Relaxed structures from a DFT study of Co on Li's site in LiTaO3 (R3c)

They can include metastable forms and reference structures, such as a clean host or a free molecule. Learned potentials proposed many of the starting structures, and made any amorphous part.

A periodic cell (CoLi15O48Ta16, charge +4, net moment 2 μB), relaxed in DD-RSH-CAM:
80
Lattice="5.1374 -8.8982 0 -5.1374 -8.8982 0 -5.1374 -2.9661 -9.201" pbc="T T T"
Li -2.606 -16.263 -9.17
Li -5.152 -11.932 -9.189
Co -5.006 -2.994 -8.887
Ta -5.15 -14.831 -8.456
Ta -7.605 -10.333 -8.469
Ta -2.683 -10.344 -8.453
Ta -5.117 -6.1 -8.428
O -4.209 -19.546 -7.554
O -1.43 -11.693 -7.641
O -4.553 -4.393 -7.554
O -4.12 -16.108 -7.505
O -6.786 -15.084 -7.518
O -1.629 -15.052 -7.515
O -4.544 -13.284 -7.518
O -6.694 -11.661 -7.488
O -4.202 -10.604 -7.468
O -7.098 -8.851 -7.48
O -1.929 -8.887 -7.516
O -4.132 -7.3 -7.456
Li -5.119 -17.79 -6.966
Li -7.695 -13.356 -6.988
Li -2.59 -13.374 -6.927
Li -5.168 -8.921 -6.723
Ta -2.6 -16.311 -6.153
Ta -5.125 -11.878 -6.155
Ta -2.563 -7.415 -6.155
Ta 0.004 -11.864 -6.047
O -3.616 -17.597 -5.194
O -3.179 -14.783 -5.183
O -6.121 -13.174 -5.17
O -0.99 -13.176 -5.167
O -3.503 -12.113 -5.197
O -5.726 -10.335 -5.212
O -0.662 -10.343 -5.191
O -3.579 -8.691 -5.186
O -6.095 -7.66 -5.216
O -0.934 -7.616 -5.19
O -3.157 -5.876 -5.198
O -3.485 -3.156 -5.189
Li -7.666 -10.31 -4.732
Li -5.116 -5.997 -4.685
Li -5.098 -14.824 -4.633
Li -2.645 -10.393 -4.585
Ta -2.573 -13.388 -3.868
Ta -5.15 -8.885 -3.869
Ta -0.094 -8.84 -3.909
Ta -2.484 -4.426 -3.912
O -1.656 -18.014 -2.924
O -4.199 -13.612 -2.894
O 0.956 -13.471 -2.926
O -2.011 -11.825 -2.875
O -4.162 -10.185 -2.89
O 0.923 -10.204 -2.909
O -1.669 -9.111 -2.875
O 0.58 -7.382 -2.889
O -4.541 -7.329 -2.925
O -1.573 -5.721 -2.865
O -1.916 -2.904 -2.87
O -1.562 -14.646 -2.848
Li -2.631 -16.315 -2.488
Li -5.082 -11.908 -2.497
Li -0.11 -11.822 -2.253
Li -2.599 -7.399 -2.349
Ta 0.142 -14.664 -1.723
Ta 2.382 -10.362 -1.739
Ta -2.589 -10.427 -1.605
Ta -0.006 -5.939 -1.598
O -0.59 -13.304 -0.619
O -3.672 -11.646 -0.598
O 1.551 -11.618 -0.601
O -1 -10.62 -0.598
O 2.056 -8.832 -0.628
O -1.026 -7.252 -0.607
O -3.519 -6.163 -0.611
O 1.642 -6.19 -0.597
O -0.617 -4.407 -0.588
O -0.834 -16.23 -0.548
O -3.352 -8.885 -0.54
O -0.92 -1.546 -0.544
Li -2.501 -13.343 -0.033

A periodic cell (CoLi15O48Ta16, charge +3, net moment 1 μB), relaxed in DD-RSH-CAM with forces of up to 0.19 eV/Å left:
80
Lattice="5.1374 -8.8982 0 -5.1374 -8.8982 0 -5.1374 -2.9661 -9.201" pbc="T T T"
Li -2.676 -16.314 -9.185
Li -7.664 -16.218 -9.19
Li -5.069 -11.954 -9.2
Co -0.008 -11.861 -8.912
Ta -7.539 -10.38 -8.594
Ta -2.656 -10.24 -8.576
Ta -5.222 -6.055 -8.572
Ta -5.148 -14.828 -8.479
O -4.273 -19.56 -7.569
O -1.452 -11.683 -7.578
O -4.568 -4.276 -7.597
O -4.137 -16.114 -7.512
O -1.649 -15.077 -7.521
O -6.773 -15.048 -7.52
O -4.529 -13.298 -7.523
O -6.675 -11.666 -7.517
O -4.126 -10.634 -7.503
O -7.168 -8.902 -7.505
O -1.975 -8.82 -7.529
O -4.147 -7.141 -7.497
Li -2.622 -13.434 -6.956
Li -7.629 -13.337 -6.955
Li -5.208 -17.709 -6.942
Li -5.147 -8.896 -6.753
Ta -2.606 -16.33 -6.169
Ta -5.111 -11.884 -6.167
Ta -2.577 -7.376 -6.168
Ta -0.01 -11.873 -6.005
O -3.628 -17.616 -5.212
O -3.182 -14.793 -5.195
O -0.975 -13.207 -5.162
O -6.145 -13.14 -5.189
O -3.481 -12.116 -5.214
O -5.714 -10.331 -5.241
O -0.674 -10.349 -5.177
O -3.603 -8.668 -5.23
O -6.107 -7.668 -5.232
O -0.966 -7.639 -5.193
O -3.178 -5.837 -5.219
O -3.498 -3.134 -5.17
Li -5.141 -14.83 -4.716
Li -2.659 -10.368 -4.589
Li -7.656 -10.312 -4.594
Li -5.104 -6.017 -4.597
Ta -2.566 -13.378 -3.867
Ta -5.148 -8.898 -3.89
Ta -0.038 -8.889 -3.866
Ta -2.557 -4.422 -3.867
O -1.641 -18.044 -2.948
O -1.581 -14.653 -2.862
O -4.217 -13.56 -2.904
O 0.961 -13.577 -2.889
O -1.98 -11.832 -2.893
O -4.112 -10.176 -2.935
O 0.992 -10.164 -2.887
O -1.641 -9.098 -2.87
O -4.55 -7.352 -2.945
O 0.622 -7.357 -2.909
O -1.563 -5.753 -2.898
O -1.939 -2.921 -2.879
Li -2.561 -16.367 -2.45
Li -2.632 -7.406 -2.461
Li -5.114 -11.818 -2.437
Li -0.01 -11.86 -2.235
Ta -0.002 -5.921 -1.705
Ta 0.037 -14.82 -1.594
Ta -2.585 -10.418 -1.596
Ta 2.536 -10.353 -1.594
O -0.593 -13.318 -0.611
O -3.628 -11.668 -0.627
O 1.553 -11.638 -0.606
O -0.976 -10.614 -0.608
O 1.978 -8.807 -0.638
O -0.956 -7.259 -0.618
O -3.485 -6.192 -0.637
O 1.627 -6.095 -0.617
O -0.666 -4.422 -0.619
O -0.932 -1.587 -0.55
O -0.902 -16.212 -0.532
O -3.316 -8.89 -0.538

A periodic cell (CoLi15O48Ta16, charge +3, net moment 3 μB), relaxed in DD-RSH-CAM with forces of up to 0.10 eV/Å left:
80
Lattice="5.1374 -8.8982 0 -5.1374 -8.8982 0 -5.1374 -2.9661 -9.201" pbc="T T T"
Li -7.671 -16.267 -9.183
Li -2.635 -16.286 -9.183
Co -0.019 -11.919 -9.05
Ta -7.492 -10.33 -8.622
Ta -5.162 -14.826 -8.473
Ta -2.636 -10.313 -8.489
Ta -5.18 -6.026 -8.516
O -4.596 -4.267 -7.655
O -1.473 -11.642 -7.561
O -4.217 -19.397 -7.48
O -4.127 -16.09 -7.503
O -6.782 -15.05 -7.515
O -1.639 -15.051 -7.513
O -4.551 -13.274 -7.537
O -6.723 -11.641 -7.502
O -4.174 -10.608 -7.498
O -7.107 -8.86 -7.529
O -1.963 -8.826 -7.526
O -4.143 -7.185 -7.489
Li -2.646 -13.404 -6.958
Li -7.714 -13.325 -6.972
Li -0.058 -8.76 -6.867
Li -5.144 -8.891 -6.756
Ta -2.593 -16.324 -6.169
Ta -5.139 -11.878 -6.163
Ta -2.582 -7.401 -6.167
Ta -0.09 -11.913 -6.049
O -3.622 -17.621 -5.228
O -3.189 -14.8 -5.184
O -6.158 -13.154 -5.199
O -1 -13.241 -5.154
O -3.508 -12.126 -5.21
O -0.676 -10.377 -5.159
O -5.735 -10.333 -5.228
O -3.602 -8.689 -5.224
O -6.099 -7.664 -5.229
O -0.953 -7.654 -5.21
O -3.181 -5.872 -5.203
O -3.543 -3.175 -5.236
Li -5.153 -14.848 -4.726
Li -2.556 -19.241 -4.615
Li -2.654 -10.38 -4.592
Li -5.104 -6.025 -4.591
Ta -2.573 -13.388 -3.862
Ta -5.159 -8.901 -3.883
Ta -0.04 -8.89 -3.874
Ta -2.554 -4.437 -3.889
O -1.649 -18.025 -2.939
O 0.948 -13.582 -2.886
O -4.214 -13.541 -2.893
O -1.983 -11.832 -2.897
O -4.125 -10.178 -2.919
O 0.992 -10.165 -2.886
O -1.643 -9.097 -2.875
O -4.547 -7.351 -2.945
O 0.606 -7.353 -2.924
O -1.557 -5.723 -2.895
O -1.965 -2.908 -2.914
O -1.587 -14.656 -2.836
Li -2.614 -7.394 -2.51
Li -2.588 -16.363 -2.422
Li -5.147 -11.803 -2.395
Li -0.011 -11.859 -2.247
Ta 0.051 -5.893 -1.671
Ta 0.054 -14.801 -1.606
Ta -2.575 -10.423 -1.602
Ta 2.516 -10.37 -1.613
O -0.593 -13.329 -0.6
O -3.599 -11.664 -0.603
O 1.549 -11.644 -0.607
O -0.969 -10.614 -0.615
O 2.002 -8.823 -0.62
O -0.918 -7.268 -0.625
O -3.463 -6.173 -0.633
O 1.664 -6.148 -0.63
O -0.626 -4.408 -0.609
O -0.911 -1.612 -0.615
O -0.804 -16.274 -0.502
O -3.316 -8.87 -0.547
Li 0.09 -8.993 -0.009

A periodic cell (CoLi15O48Ta16, charge +2), relaxed in DD-RSH-CAM with forces of up to 0.19 eV/Å left:
80
Lattice="5.1374 -8.8982 0 -5.1374 -8.8982 0 -5.1374 -2.9661 -9.201" pbc="T T T"
Li -7.669 -16.274 -9.193
Li -2.618 -16.305 -9.194
Li -5.111 -11.915 -9.198
Co 0.003 -11.865 -8.851
Ta -5.138 -14.831 -8.482
Ta -7.634 -10.376 -8.515
Ta -2.609 -10.324 -8.513
Ta -5.166 -5.999 -8.516
O -4.272 -19.586 -7.637
O -1.448 -11.703 -7.634
O -4.549 -4.299 -7.637
O -4.118 -16.115 -7.518
O -6.761 -15.065 -7.521
O -1.63 -15.071 -7.524
O -4.529 -13.298 -7.526
O -6.681 -11.671 -7.519
O -4.141 -10.63 -7.5
O -7.137 -8.889 -7.502
O -1.958 -8.842 -7.529
O -4.131 -7.169 -7.499
Li -5.145 -17.779 -6.938
Li -2.577 -13.367 -6.939
Li -7.687 -13.347 -6.941
Li -5.136 -8.9 -6.804
Ta -2.59 -16.317 -6.165
Ta -5.122 -11.887 -6.164
Ta -2.557 -7.396 -6.165
Ta 0.003 -11.866 -6.068
O -3.615 -17.609 -5.215
O -3.175 -14.792 -5.197
O -0.982 -13.187 -5.193
O -6.142 -13.149 -5.191
O -3.489 -12.122 -5.214
O -5.722 -10.336 -5.239
O -0.647 -10.346 -5.199
O -3.588 -8.687 -5.233
O -6.089 -7.661 -5.233
O -0.949 -7.644 -5.192
O -3.162 -5.854 -5.22
O -3.497 -3.156 -5.194
Li -5.134 -14.83 -4.637
Li -2.628 -10.379 -4.582
Li -7.667 -10.332 -4.585
Li -5.106 -5.987 -4.585
Ta -2.563 -13.372 -3.857
Ta -5.138 -8.899 -3.893
Ta -0.021 -8.893 -3.859
Ta -2.553 -4.435 -3.857
O -1.636 -18.033 -2.95
O -4.523 -7.355 -2.953
O -1.563 -14.657 -2.87
O -4.196 -13.59 -2.901
O 0.962 -13.587 -2.895
O -1.975 -11.83 -2.897
O -4.11 -10.194 -2.947
O 1.015 -10.167 -2.891
O -1.637 -9.112 -2.874
O 0.604 -7.364 -2.901
O -1.543 -5.735 -2.897
O -1.934 -2.917 -2.878
Li -2.577 -16.353 -2.368
Li -5.098 -11.854 -2.374
Li -2.596 -7.387 -2.375
Li 0 -11.866 -2.259
Ta 0.034 -14.846 -1.584
Ta -2.592 -10.404 -1.586
Ta 2.566 -10.351 -1.585
Ta 0.003 -5.935 -1.615
O -0.861 -16.262 -0.551
O -0.583 -13.33 -0.611
O -3.612 -11.694 -0.641
O 1.574 -11.636 -0.604
O -0.978 -10.616 -0.606
O -3.377 -8.914 -0.552
O 1.961 -8.811 -0.648
O -1.016 -7.253 -0.623
O -3.473 -6.179 -0.642
O 1.652 -6.153 -0.621
O -0.629 -4.387 -0.627
O -0.894 -1.516 -0.55

A periodic cell (CoLi15O48Ta16, charge +1, net moment 3 μB), relaxed in DD-RSH-CAM with forces of up to 0.13 eV/Å left:
80
Lattice="5.1374 -8.8982 0 -5.1374 -8.8982 0 -5.1374 -2.9661 -9.201" pbc="T T T"
Li -7.684 -16.304 -9.188
Li -2.584 -16.305 -9.186
Li -5.13 -11.889 -9.193
Co 0.005 -11.864 -9.128
Ta -5.137 -14.831 -8.474
Ta -7.658 -10.36 -8.482
Ta -2.611 -10.353 -8.481
Ta -5.143 -5.987 -8.484
O -4.201 -19.53 -7.56
O -1.535 -11.669 -7.552
O -4.538 -4.385 -7.562
O -4.119 -16.118 -7.511
O -6.761 -15.063 -7.515
O -1.623 -15.064 -7.514
O -4.527 -13.298 -7.519
O -6.69 -11.668 -7.508
O -4.193 -10.605 -7.504
O -7.087 -8.854 -7.508
O -1.959 -8.849 -7.519
O -4.126 -7.223 -7.5
Li -5.133 -17.797 -6.911
Li -7.709 -13.351 -6.91
Li -2.571 -13.346 -6.912
Li -5.137 -8.899 -6.828
Ta -2.574 -16.312 -6.171
Ta -5.135 -11.875 -6.17
Ta -2.559 -7.414 -6.17
Ta 0.001 -11.868 -6.137
O -3.584 -17.606 -5.215
O -3.179 -14.785 -5.209
O -6.146 -13.158 -5.203
O -1 -13.165 -5.211
O -3.506 -12.099 -5.214
O -5.738 -10.339 -5.218
O -0.617 -10.341 -5.217
O -3.579 -8.699 -5.214
O -6.084 -7.648 -5.214
O -0.938 -7.642 -5.206
O -3.173 -5.881 -5.219
O -3.509 -3.186 -5.212
Li -5.132 -14.831 -4.603
Li -7.691 -10.366 -4.591
Li -2.586 -10.38 -4.587
Li -5.123 -5.954 -4.593
Ta -2.573 -13.36 -3.879
Ta -5.138 -8.9 -3.88
Ta -0.008 -8.891 -3.881
Ta -2.558 -4.45 -3.879
O -1.622 -18.028 -2.916
O -1.56 -14.635 -2.901
O -4.194 -13.577 -2.91
O 0.948 -13.573 -2.914
O -1.954 -11.823 -2.918
O -4.121 -10.185 -2.912
O 1.01 -10.186 -2.911
O -1.62 -9.127 -2.908
O -4.527 -7.37 -2.918
O 0.614 -7.37 -2.912
O -1.557 -5.74 -2.904
O -1.955 -2.924 -2.911
Li -2.565 -16.323 -2.306
Li -5.134 -11.857 -2.314
Li -0.001 -11.863 -2.28
Li -2.578 -7.422 -2.307
Ta 0.022 -14.808 -1.596
Ta -2.555 -10.413 -1.597
Ta 2.541 -10.381 -1.597
Ta 0.002 -5.936 -1.597
O -0.983 -16.134 -0.608
O -0.601 -13.302 -0.617
O -3.583 -11.673 -0.615
O 1.558 -11.666 -0.611
O -0.944 -10.615 -0.614
O -3.199 -8.867 -0.616
O 1.967 -8.845 -0.623
O -1.004 -7.23 -0.612
O -3.505 -6.166 -0.616
O 1.629 -6.155 -0.613
O -0.613 -4.406 -0.616
O -0.942 -1.685 -0.611

A periodic cell (CoLi15O48Ta16, net moment 2 μB), relaxed in DD-RSH-CAM with forces of up to 0.17 eV/Å left:
80
Lattice="5.1374 -8.8982 0 -5.1374 -8.8982 0 -5.1374 -2.9661 -9.201" pbc="T T T"
Li -7.698 -16.315 -9.194
Li -5.137 -11.867 -9.194
Li -7.702 -7.414 -9.191
Co 0.011 -11.867 -8.989
Ta -5.137 -14.831 -8.477
Ta -7.66 -10.356 -8.491
Ta -2.615 -10.353 -8.488
Ta -5.138 -5.988 -8.489
O -4.179 -19.457 -7.527
O -4.116 -16.117 -7.518
O -6.764 -15.068 -7.523
O -1.622 -15.058 -7.515
O -4.529 -13.296 -7.525
O -6.693 -11.665 -7.51
O -1.591 -11.68 -7.521
O -4.218 -10.601 -7.518
O -1.953 -8.857 -7.517
O -7.067 -8.832 -7.52
O -4.117 -7.259 -7.517
O -4.492 -4.456 -7.513
Li -2.579 -13.361 -6.87
Li -5.138 -8.901 -6.873
Li -0.004 -8.88 -6.867
Li -2.551 -4.457 -6.875
Ta -2.566 -16.314 -6.177
Ta -5.137 -11.87 -6.173
Ta 0.009 -11.862 -6.204
Ta -2.567 -7.417 -6.175
O -3.575 -17.605 -5.219
O -3.19 -14.791 -5.221
O -6.138 -13.164 -5.215
O -1.033 -13.171 -5.186
O -3.515 -12.088 -5.217
O -5.746 -10.334 -5.218
O -0.627 -10.31 -5.187
O -3.578 -8.708 -5.211
O -6.076 -7.641 -5.211
O -0.941 -7.631 -5.215
O -3.179 -5.889 -5.225
O -3.471 -3.194 -5.212
Li -2.567 -10.385 -4.585
Li -5.134 -5.929 -4.595
Li 0.005 -5.934 -4.586
Li -2.566 -1.481 -4.594
Ta -2.54 -13.362 -3.909
Ta -5.138 -8.898 -3.879
Ta -0.024 -8.919 -3.909
Ta -2.573 -4.426 -3.904
O -1.624 -18.028 -2.918
O -1.562 -14.647 -2.893
O -4.193 -13.582 -2.922
O 0.944 -13.578 -2.92
O -1.965 -11.82 -2.91
O -4.123 -10.184 -2.914
O 1.019 -10.186 -2.911
O -1.629 -9.118 -2.896
O -4.524 -7.368 -2.922
O 0.608 -7.374 -2.921
O -1.554 -5.734 -2.922
O -1.946 -2.924 -2.903
Li -5.124 -11.873 -2.299
Li -0.003 -11.865 -2.304
Li -2.566 -7.405 -2.304
Li 2.557 -7.424 -2.301
Ta 0.018 -14.819 -1.595
Ta -2.56 -10.405 -1.597
Ta 2.548 -10.379 -1.595
Ta 0.005 -5.933 -1.639
O -0.975 -16.139 -0.601
O -0.603 -13.303 -0.619
O -3.59 -11.678 -0.624
O 1.559 -11.668 -0.612
O -0.944 -10.614 -0.612
O -3.205 -8.872 -0.602
O 1.962 -8.842 -0.629
O -1.01 -7.225 -0.628
O -3.498 -6.16 -0.629
O 1.634 -6.161 -0.625
O -0.612 -4.408 -0.628
O -0.943 -1.678 -0.599

A periodic cell (CoLi15O48Ta16, charge +6, net moment 4 μB), relaxed in DD-RSH-CAM with forces of up to 0.20 eV/Å left:
80
Lattice="5.1374 -8.8982 0 -5.1374 -8.8982 0 -5.1374 -2.9661 -9.201" pbc="T T T"
Li -7.656 -16.242 -9.182
Co 0.006 -11.94 -8.862
Ta -5.175 -14.783 -8.521
Ta -7.582 -10.289 -8.45
Ta -2.795 -10.221 -8.544
Ta -5.193 -6.054 -8.525
O -4.32 -19.634 -7.634
O -4.614 -4.298 -7.584
O -4.172 -16.163 -7.536
O -6.773 -15.082 -7.529
O -1.654 -15.09 -7.509
O -4.549 -13.307 -7.502
O -6.731 -11.678 -7.502
O -4.247 -10.6 -7.494
O -1.975 -8.884 -7.496
O -4.155 -7.183 -7.477
O -1.66 -11.732 -7.422
O -7.045 -8.875 -7.386
Li -7.635 -13.366 -6.988
Li -2.618 -13.434 -6.975
Li -0.126 -8.938 -6.968
Li -5.07 -8.969 -6.796
Ta -2.756 -16.312 -6.295
Ta -2.569 -7.352 -6.167
Ta -5.11 -11.883 -6.149
Ta 0.07 -11.873 -5.986
O -3.608 -17.585 -5.187
O -3.18 -14.815 -5.198
O -6.117 -13.168 -5.169
O -3.478 -12.126 -5.204
O -5.695 -10.322 -5.214
O -0.646 -10.346 -5.197
O -3.663 -8.635 -5.225
O -0.98 -7.652 -5.167
O -3.152 -5.817 -5.216
O -0.935 -13.201 -5.148
O -6.095 -7.532 -5.123
O -3.447 -3.099 -5.127
Li -2.597 -10.372 -4.795
Li -5.148 -14.867 -4.668
Li -5.037 -5.906 -4.697
Li -7.622 -10.238 -4.619
Ta -2.558 -13.457 -3.908
Ta -0.042 -8.887 -3.867
Ta -2.455 -4.383 -3.893
Ta -5.056 -8.976 -3.816
O -1.614 -18.016 -2.968
O -1.552 -14.726 -2.868
O -4.17 -13.593 -2.894
O 0.99 -13.548 -2.895
O -1.858 -11.923 -2.898
O -4.086 -10.273 -2.893
O 1.029 -10.134 -2.851
O -1.65 -9.145 -2.865
O 0.572 -7.362 -2.882
O -1.566 -5.733 -2.882
O -4.495 -7.429 -2.839
O -1.898 -2.909 -2.828
Li -2.626 -16.39 -2.597
Li -2.548 -7.413 -2.535
Li -5.096 -11.903 -2.359
Li 0.127 -11.832 -2.295
Ta 0.116 -14.718 -1.721
Ta -2.487 -10.606 -1.728
Ta -0.033 -5.919 -1.661
Ta 2.555 -10.328 -1.617
O 2.075 -8.724 -0.652
O -0.655 -4.351 -0.653
O -0.574 -13.343 -0.614
O -3.588 -11.649 -0.589
O 1.572 -11.599 -0.602
O -0.953 -10.609 -0.597
O -1.025 -7.204 -0.564
O -3.542 -6.246 -0.572
O 1.6 -6.051 -0.576
O -3.292 -8.965 -0.512
O -0.894 -1.488 -0.48
O -0.856 -16.318 -0.429
Li 2.514 -13.265 -0.171
Li -0.068 -8.937 -0.037

A periodic cell (CoLi15O48Ta16, charge +6, net moment 6 μB), relaxed in DD-RSH-CAM with forces of up to 0.19 eV/Å left:
80
Lattice="5.1374 -8.8982 0 -5.1374 -8.8982 0 -5.1374 -2.9661 -9.201" pbc="T T T"
Li -7.652 -16.245 -9.191
Co 0.034 -11.939 -8.918
Ta -2.824 -10.218 -8.558
Ta -5.177 -14.782 -8.515
Ta -5.165 -6.046 -8.469
Ta -7.587 -10.271 -8.435
O -4.302 -19.622 -7.647
O -4.173 -16.164 -7.53
O -6.776 -15.099 -7.533
O -1.655 -15.074 -7.501
O -4.554 -13.303 -7.5
O -6.746 -11.676 -7.503
O -1.638 -11.707 -7.482
O -4.279 -10.594 -7.504
O -1.97 -8.921 -7.486
O -4.153 -7.229 -7.467
O -4.569 -4.354 -7.529
O -7.03 -8.862 -7.382
Li -7.647 -13.382 -6.997
Li -0.112 -8.965 -6.97
Li -2.635 -13.407 -6.926
Li -5.079 -8.973 -6.782
Ta -2.759 -16.307 -6.297
Ta -2.564 -7.367 -6.16
Ta -5.115 -11.878 -6.149
Ta 0.105 -11.925 -6.01
O -3.599 -17.585 -5.182
O -3.188 -14.813 -5.194
O -6.12 -13.173 -5.175
O -3.485 -12.124 -5.206
O -0.623 -10.371 -5.229
O -5.703 -10.32 -5.209
O -3.655 -8.649 -5.214
O -0.975 -7.663 -5.171
O -3.144 -5.838 -5.205
O -0.944 -13.2 -5.148
O -6.091 -7.529 -5.118
O -3.428 -3.102 -5.127
Li -2.578 -10.385 -4.813
Li -5.152 -14.869 -4.66
Li -5.036 -5.906 -4.695
Li -7.619 -10.24 -4.615
Ta -2.569 -13.457 -3.905
Ta -0.044 -8.896 -3.88
Ta -2.451 -4.386 -3.893
Ta -5.055 -8.977 -3.811
O -1.614 -18.011 -2.956
O -1.549 -14.719 -2.875
O -4.176 -13.594 -2.896
O 0.988 -13.534 -2.913
O -1.857 -11.926 -2.894
O -4.095 -10.276 -2.883
O 1.029 -10.142 -2.859
O -1.651 -9.159 -2.875
O 0.559 -7.37 -2.882
O -1.571 -5.735 -2.879
O -4.497 -7.429 -2.828
O -1.893 -2.912 -2.823
Li -2.634 -16.378 -2.602
Li -2.542 -7.413 -2.545
Li -5.099 -11.908 -2.33
Li 0.123 -11.831 -2.302
Ta 0.121 -14.699 -1.719
Ta -2.486 -10.612 -1.734
Ta -0.051 -5.912 -1.652
Ta 2.542 -10.34 -1.626
O -0.572 -13.32 -0.623
O -3.585 -11.638 -0.578
O 1.572 -11.598 -0.597
O -0.957 -10.603 -0.59
O 2.068 -8.739 -0.639
O -1.033 -7.206 -0.567
O -3.535 -6.221 -0.573
O 1.595 -6.042 -0.587
O -0.639 -4.34 -0.637
O -0.888 -16.219 -0.466
O -3.334 -8.939 -0.543
O -0.899 -1.473 -0.477
Li 2.534 -13.255 -0.177
Li -0.085 -8.932 -0.026

A periodic cell (CoLi15O48Ta16, charge +2, net moment 4 μB), relaxed in DD-RSH-CAM with forces of up to 0.13 eV/Å left:
80
Lattice="5.1374 -8.8982 0 -5.1374 -8.8982 0 -5.1374 -2.9661 -9.201" pbc="T T T"
Li -7.672 -16.297 -9.187
Li -2.606 -16.298 -9.189
Co 0.009 -11.823 -9.008
Ta -5.137 -14.829 -8.468
Ta -7.624 -10.357 -8.489
Ta -2.64 -10.341 -8.478
Ta -5.165 -6.007 -8.511
O -4.216 -19.555 -7.588
O -1.516 -11.671 -7.571
O -4.575 -4.309 -7.64
O -4.111 -16.117 -7.514
O -6.761 -15.062 -7.513
O -1.629 -15.062 -7.519
O -4.527 -13.294 -7.519
O -6.683 -11.676 -7.511
O -4.188 -10.608 -7.49
O -7.095 -8.865 -7.501
O -1.963 -8.842 -7.531
O -4.13 -7.185 -7.497
Li -5.134 -17.786 -6.936
Li -2.573 -13.35 -6.93
Li -7.709 -13.345 -6.945
Li -5.137 -8.886 -6.798
Ta -2.582 -16.312 -6.162
Ta -5.131 -11.884 -6.156
Ta -2.557 -7.406 -6.166
Ta -0.007 -11.863 -6.095
O -3.6 -17.607 -5.215
O -3.176 -14.787 -5.194
O -6.144 -13.163 -5.187
O -0.992 -13.18 -5.198
O -3.499 -12.113 -5.207
O -5.734 -10.342 -5.222
O -0.634 -10.337 -5.203
O -3.588 -8.695 -5.229
O -6.084 -7.655 -5.224
O -0.943 -7.643 -5.196
O -3.173 -5.868 -5.218
O -3.507 -3.184 -5.208
Li -5.13 -14.839 -4.625
Li -7.684 -10.35 -4.598
Li -2.612 -10.378 -4.594
Li -5.115 -5.978 -4.616
Ta -2.571 -13.375 -3.864
Ta -5.139 -8.9 -3.881
Ta -0.017 -8.886 -3.87
Ta -2.539 -4.447 -3.878
O -1.634 -18.029 -2.934
O -1.563 -14.652 -2.87
O -4.197 -13.582 -2.899
O 0.954 -13.583 -2.894
O -1.959 -11.829 -2.907
O -4.109 -10.193 -2.931
O 1.016 -10.174 -2.9
O -1.626 -9.12 -2.887
O -4.523 -7.362 -2.935
O 0.61 -7.36 -2.908
O -1.549 -5.74 -2.896
O -1.953 -2.922 -2.898
Li -2.579 -16.343 -2.353
Li -5.126 -11.845 -2.349
Li 0.005 -11.849 -2.268
Li -2.582 -7.415 -2.342
Ta 0.056 -14.798 -1.611
Ta -2.568 -10.429 -1.598
Ta 2.544 -10.364 -1.596
Ta 0.009 -5.939 -1.61
O -0.878 -16.26 -0.564
O -0.592 -13.332 -0.601
O -3.593 -11.688 -0.621
O 1.563 -11.652 -0.608
O -0.957 -10.622 -0.609
O -3.299 -8.894 -0.592
O 1.966 -8.827 -0.627
O -1.01 -7.246 -0.619
O -3.487 -6.175 -0.622
O 1.651 -6.163 -0.621
O -0.624 -4.394 -0.625
O -0.901 -1.594 -0.604
Li 0.007 -8.946 -0.003

A periodic cell (CoLi15O48Ta16, charge +4, net moment 4 μB), relaxed in DD-RSH-CAM:
80
Lattice="5.1374 -8.8982 0 -5.1374 -8.8982 0 -5.1374 -2.9661 -9.201" pbc="T T T"
Li -2.605 -16.251 -9.178
Li -5.16 -11.934 -9.195
Co -5 -2.987 -8.904
Ta -5.153 -14.828 -8.455
Ta -7.606 -10.329 -8.471
Ta -2.684 -10.356 -8.445
Ta -5.114 -6.099 -8.429
O -4.213 -19.544 -7.559
O -1.447 -11.702 -7.633
O -4.558 -4.387 -7.559
O -4.119 -16.104 -7.502
O -6.785 -15.082 -7.513
O -1.627 -15.051 -7.516
O -4.543 -13.28 -7.52
O -6.694 -11.657 -7.486
O -4.204 -10.596 -7.459
O -7.096 -8.851 -7.475
O -1.932 -8.886 -7.525
O -4.131 -7.301 -7.457
Li -5.119 -17.785 -6.981
Li -2.579 -13.359 -6.958
Li -7.697 -13.342 -6.969
Li -5.167 -8.921 -6.725
Ta -2.599 -16.311 -6.153
Ta -5.126 -11.879 -6.152
Ta -2.566 -7.414 -6.155
Ta 0.001 -11.867 -6.055
O -3.614 -17.599 -5.195
O -3.179 -14.786 -5.176
O -6.124 -13.176 -5.172
O -0.988 -13.178 -5.166
O -3.504 -12.111 -5.195
O -5.729 -10.338 -5.205
O -0.661 -10.343 -5.193
O -3.578 -8.692 -5.185
O -6.094 -7.659 -5.215
O -0.935 -7.617 -5.192
O -3.161 -5.879 -5.195
O -3.485 -3.163 -5.198
Li -7.673 -10.322 -4.744
Li -5.117 -5.995 -4.694
Li -5.106 -14.828 -4.618
Li -2.64 -10.392 -4.606
Ta -2.573 -13.393 -3.871
Ta -5.154 -8.885 -3.865
Ta -0.093 -8.841 -3.914
Ta -2.483 -4.427 -3.911
O -1.653 -18.006 -2.908
O -4.199 -13.611 -2.892
O 0.957 -13.466 -2.922
O -2.01 -11.826 -2.874
O -4.167 -10.183 -2.884
O 0.923 -10.206 -2.912
O -1.666 -9.112 -2.878
O 0.575 -7.38 -2.892
O -4.539 -7.329 -2.92
O -1.573 -5.721 -2.869
O -1.919 -2.9 -2.874
O -1.561 -14.644 -2.843
Li -5.088 -11.916 -2.487
Li -2.637 -16.307 -2.449
Li -2.595 -7.403 -2.359
Li -0.104 -11.823 -2.259
Ta 0.146 -14.664 -1.724
Ta 2.379 -10.36 -1.741
Ta -2.587 -10.433 -1.613
Ta 0 -5.941 -1.596
O -0.589 -13.313 -0.61
O -3.673 -11.641 -0.597
O 1.552 -11.618 -0.603
O -0.999 -10.621 -0.598
O 2.047 -8.832 -0.626
O -1.022 -7.251 -0.604
O -3.515 -6.155 -0.61
O 1.649 -6.198 -0.604
O -0.614 -4.403 -0.592
O -0.816 -16.247 -0.533
O -3.349 -8.878 -0.544
O -0.923 -1.542 -0.54
Li -2.493 -13.369 -0.02
